r2SCAN0 run on Na2AsPS4 (P1, #1) finished: computed minimum direct energy gap = 3.180 eV
hybrid DFT (HSE06) run on CdP2 (Pna21), -1% uniaxial strain along [010] finished: computed minimum direct energy gap = 2.478 eV [experimental value: unstrained CdP2 (P43212): band gap = 2.02 eV (single crystal, 293 K)]
DFT (LDA) run on Mg2HfO4 (C2/m) finished: computed minimum direct energy gap = 3.739 eV
hybrid DFT (HSE06) run on Ba3SeTe2 (Immm, #71) finished: computed minimum direct energy gap = 2.671 eV
DFT (r2SCAN) run on ScNa2CsP2O8 (P-3m1, #164) finished: computed minimum direct energy gap = 4.911 eV
r2SCAN+D3(BJ) run on ordered GaTe0.5S0.5 (R3m, #160), under 4 GPa pressure finished: computed minimum direct energy gap = 0.779 eV
HISS run on Ge5SnS4Se2 (P-3m1) finished: computed minimum direct energy gap = 0.282 eV
optB88-vdW run on GeSi2 (P-3m1), at 0.5 GPa finished: computed minimum direct energy gap = 1.065 eV
hybrid DFT (HSE06) run on AuBGeO4 (I-4, #82) finished: computed minimum direct energy gap = 2.568 eV
hybrid DFT (HSE06) run on CuFe2IO6 (R3) finished: computed minimum direct energy gap = 2.340 eV, largest single-site spin moment (m_max) = 4.048 μ_B
DFT (r2SCAN) run on Al4HgAs4S (R3m, #160), in the unit cell of HgGa4As4S finished: computed minimum direct energy gap = 1.627 eV
mTASK run on AlSr3PO3 (P63/mmc, #194) finished: computed minimum direct energy gap = 3.049 eV
DFT (LDA) run on BaSO3 (barium sulfite) (P21/m, #11), in the unit cell of BaSeO3 finished: computed minimum direct energy gap = 4.283 eV
DFT (r2SCAN) run on Lu2MgGeO6 (R-3, #148) finished: computed minimum direct energy gap = 5.405 eV
DD-RSH-CAM run on In4SiO8 (C2/m, #12) finished: computed minimum direct energy gap = 4.347 eV
DFT (r2SCAN) run on MgSnPAs (I212121), on the lattice of CdSnPAs finished: computed minimum direct energy gap = 1.259 eV
hybrid DFT (HSE06) run on β-hafnium molybdate (C2/c, #15), +2% (001) biaxial strain, out-of-plane dimension fixed finished: computed minimum direct energy gap = 4.397 eV
hybrid DFT (HSE06) run on Ag2HPS4 (P1, #1) finished: computed minimum direct energy gap = 2.905 eV
HISS run on ZnCu2GeTe4 (I-4, #82), +1% (110) biaxial strain, out-of-plane dimension fixed finished: computed minimum direct energy gap = 1.219 eV, energy relative to the unstrained structure = 2.144 meV atom⁻¹, mean in-plane stress σ_∥ (positive = tensile) = 1.243 GPa
hybrid DFT (HSE06) run on SnZnNa2S4 (I-42m, #121) finished: computed minimum direct energy gap = 2.622 eV, harmonic average of the effective mass of holes over crystal directions = 1.599 mₑ [experimental value: SnZnNa2S4 (tetragonal, I-4): band gap = 3.1 eV]
DD-PBE0 run on Al2STe2 (I41md, #109) finished: computed minimum direct energy gap = 2.889 eV
hybrid DFT (HSE06) run on Cd3Zn5S6Se2 (P3m1) finished: computed minimum direct energy gap = 1.837 eV, harmonic average of the effective mass of holes over crystal directions = 0.470 mₑ
hybrid DFT (HSE06) run on SnPb3Se4 (R-3m, #166) finished: computed minimum direct energy gap = 0.323 eV
r2SCAN0 run on Na3Ag3Sb2 (R-3m), +2% uniaxial strain along [0001] finished: computed minimum direct energy gap = 1.934 eV, energy relative to the unstrained structure = 1.293 meV atom⁻¹, uniaxial stress (tension positive) = 0.781 GPa